DFT results

| formula | symmetry | system | method | remark | result | measured |
|---|---|---|---|---|---|---|
| half-Heusler ZrNiSn | F-43m | - | optB88-vdW | - | calculated direct band gap 0.89 eV | smallest direct gap = 1.0 eV (half-Heusler, single crystal, optical reflectivity with Kramers-Kronig analysis) |
| Heusler AlZrNi<sub>2</sub> | - | - | rev-vdW-DF2 | - | E<sub>f</sub> -0.63 eV atom⁻¹ | - |
| tetragonal zirconium silicon sulfide | P4/nmm, No. 129 | - | PBE+D3 | - | mean atomic volume 16.6 Å3/atom | volume = 16.86 Å³/atom (diffraction) |
| orthorhombic palladium monogermanide | - | - | BEEF-vdW | - | mean atomic volume 17.0 Å3/atom | volume = 15.75 Å³/atom (diffraction) |
| monoclinic gallium(II) telluride | C2/m, No. 12 | - | PBEsol | - | a-axis length 17.331 Å; lattice parameter b 4.087 Å; unit-cell edge length c 10.438 Å; lattice angle β 104.11 ° | a = 17.404, b = 4.077, c = 10.456 Å (on the paper's own axes) |
| chalcopyrite-type zinc tin antimonide | - | - | PBE0 | - | a-axis length 6.315 Å; unit-cell edge length c 12.664 Å | a = 6.273, c = 12.546 Å (chalcopyrite, 298 K) |
| cubic In<sub>3</sub>Gd | Pm-3m, No. 221 | - | LDA | - | mean atomic volume 23.1 Å3/atom | - |
| orthorhombic strontium gallium sulfide | Fddd, No. 70 | - | HSE06+D3 | - | calculated direct band gap 3.98 eV | - |
| triclinic niobium(V) iodide | P-1, No. 2 | - | B3LYP | it relaxed far from the starting structure | a-axis length 11.781 Å; lattice parameter b 12.649 Å; unit-cell edge length c 14.912 Å; α 113.04 °; lattice angle β 90.18 °; interaxial angle gamma 117.05 ° | a = 7.591, b = 10.322, c = 6.977 Å (X-ray diffraction, on the paper's own axes) |
| orthorhombic VCu<sub>2</sub>RbS<sub>4</sub> | Ama2, No. 40 | on the r2SCAN structure | HSE06 with spin-orbit coupling | - | calculated direct band gap 2.23 eV | band gap = 1.45 eV (optical measurement) |
| α-strontium metatantalate | - | on the r2SCAN structure | evGW0 | - | calculated direct band gap 5.55 eV | band gap = 4.4 eV (orthorhombic) |
| wurtzite gallium(III) nitride | P6<sub>3</sub>mc, No. 186 | - | r2SCAN-L | - | a-axis length 3.199 Å; unit-cell edge length c 5.214 Å | a = 3.188, c = 5.183 Å (wurtzite) |